[PBEsol] TaVSn2S8, sheet: calculated band gap = 0.0 eV
[PBE+rVV10L] Co1 Mn1 Ni6 (P4/mmm): calculated band gap = 0.0 eV
[PBE0@PBE] SnGeSe2 (P21/m), sheet, 1 layer: calculated band gap = 1.9 eV
[HSE06] Bi1 I6 Sb1, sheet: calculated band gap = 2.9 eV
[LDA] Mo1 S2 Te2 W1 (Cm), sheet, layer number N = 1: calculated band gap = 1.3 eV
[HSEsol] Pb3SeTe2 (P-3m1), (10-10) surface, 15.5 Å film: calculated band gap = 0.9 eV
[AM05] Ba1 O6 Sr1 Ti2 (Amm2): calculated band gap = 1.8 eV [expt.: Ba0.5Sr0.5TiO3 (alloy, Pm-3m): optical gap 3.96 eV (film)]
[HSE06] Cr1 O6 W1 (P4/n), sheet, thickness of 2 layers (remark: doubtful): calculated band gap = 0.8 eV
[LAK] Ba2HfZrO6 (P4/mmm): calculated band gap = 4.0 eV
[r2SCAN] Ga1 In1 O3 (R-3): calculated band gap = 2.4 eV [expt.: Ga1 In1 O3 (β-Ga2O3 type, C2/m): band gap 3.3 eV (approximate)]
[PBE] Te2 Zr1, sheet: calculated band gap = 0.0 eV
[HSE06] Ca1 Cd2 Mg2 O6 Zn1 (Cm): calculated band gap = 2.8 eV
[LDA] Hf1 Nb1 Se2 Te2 (P2/m), sheet, layer number N = 1: calculated band gap = 0.0 eV
[PBE] As1 P1 Ta1(100) surface (C2/m), 4.0 Å thick layer: calculated band gap = 0.0 eV
[HSE06@PBE] wurtzite InP(10-10) surface, 14.4 Å thick layer: calculated band gap = 1.6 eV [expt.: InP (wurtzite, P63mc): band gap 1.49 eV (nanostructure, 10 K, transient Rayleigh scattering)]
[PBEsol+D3(BJ)] Ga2 S2 Se1(100) surface (Imm2), 7.5 Å thick layer: calculated band gap = 2.2 eV
[LDA] monoclinic GaAlO3: calculated band gap = 3.3 eV [expt.: GaAlO3 (alloy, R-3c): band gap 6.45 eV (film, XPS energy-loss onset)]
[WC] Al4 La1 (I4/mmm): calculated band gap = 0.0 eV
[PBE+D3] InAl2Sb3 (P3m1), (11-20) surface, 8.9 Å film: calculated band gap = 0.8 eV
[PBE] Ca2 I1 P1 (R-3m): calculated band gap = 1.7 eV
[rev-vdW-DF2] Ga1 In3 S4 (Cm), sheet, thickness of 2 layers: calculated band gap = 1.3 eV
[LDA] NbSSe (P-3m1), sheet, 4 layers: calculated band gap = 0.0 eV
[HSE06] Al1 N2 Sc1(010) surface (C2/m), 4.5 Å thick layer: calculated band gap = 1.3 eV
[GW (G₀W₀@PBE)] Ge4S2TeSe (Pm): calculated band gap = 1.1 eV